Computed values

With MACE-MPA-0+D3(BJ) (machine-learned potential), we obtain for GaSe in P-6m2 a volume of 24.6 A^3/atom. In the lab, it shows a volume of 24.14 Å³/atom (diffraction).
With r²SCAN, we obtain for Ba2OsGaO6 in Fm-3m, #225 (in the Sr2OsGaO6 lattice) a mean nearest-neighbour distance of 2.117 Å and a mean bond length between the Ba site and its 12 nearest neighbours of 2.768 Å.
Calculations on B3 MgO with GGA-PBE yield a total energy with respect to the R-3m structure of 45.20 meV atom⁻¹.
With LDA, we obtain for ordered Ga0.75Al0.25N in P-43m, #215 (under biaxial strain of +1% in the (110) plane) a calculated Eg^dir of 2.359 eV. Experimentally, Ga0.75Al0.25N (alloy, P63mc) has a band gap of 3.95 eV (film, 106 nm, 300 K, spectroscopic ellipsometry).
With GGA-PBEsol, we obtain for NdTaO4 in P2/c (-2% biaxial strain in the (010) plane) (remark: doubtful) a strain energy of 10.53 meV atom⁻¹.
With GGA-PBE, we obtain for cubic CsSnI3 in Pm-3m (-0.8% biaxial strain in the (111) plane) a volume of 49.8 A^3/atom. In the lab, unstrained CsSnI3 (Pnma) shows a volume of 43.59 Å³/atom (300 K, diffraction).
With PBE+D3(BJ), we obtain for HfCl4 in P2/c (+1% uniaxial strain along [001]) a strain energy of 0.058 meV atom⁻¹ and a uniaxial stress (tension positive) of 0.332 GPa.
Calculations on a 2D sheet of ordered WSe1.5S0.5 with GGA-PBEsol yield an orientationally averaged effective hole mass (harmonic average) of 0.438 m₀.